DFT results

1. ZrNbW$_{4}$ in F$\bar{4}$3m, no. 216, Sc$_{\mathrm{Zr}}$ center, substituted fraction x = 1/4: MS1 D(E) averaged from about 0.4 eV below to about 0.4 eV above E$_{F}$ 0.497 states/eV per atom
2. Zn$_{2}$SeTe in R3m, no. 160, neutral V$_{\mathrm{Te}}$ center (site 1 of 4), pure-element reservoirs, 48-atom supercell: HSE (remark: doubtful: it includes the strain energy of another functional's geometry) formation energy 3.30 eV
3. MgAl2S4 in I-42m: r²SCAN volume per atom 21.8 Å^3/atom; vs measured: MgAl2S4 (Pnma): volume 19.10 Å³/atom (diffraction)
4. Mg$_{4}$Au$_{3}$As(10$\bar{1}$0) surface in R$\bar{3}$m, no. 166, 5.3 Å thin film: r²SCAN D(E) averaged from about 0.2 eV below to about 0.2 eV above E$_{F}$ 0.252 states/eV per atom
5. Ni$_{4}$InSn$_{6}$ in I$\bar{4}$2m, no. 121: GGA-PBEsol volume per atom 19.2 Å^3/atom
6. cubic zinc peroxide(001) surface, 4.9 Å thin film: GGA-PBEsol E$_{surf}$ 0.66 J m-2
7. ZrTiAu$_{6}$ in C2/m, no. 12, Hf$_{\mathrm{Zr}}$ center, substituted fraction x = 1/4: GGA-PBEsol D(E) averaged from about 0.4 eV below to about 0.4 eV above E$_{F}$ 0.606 states/eV per atom
8. CaLaIrCu in Amm2, (010) surface, 10.1 Å film: GGA-PBEsol D(E) averaged from about 0.2 eV below to about 0.2 eV above E$_{F}$ 0.693 states/eV per atom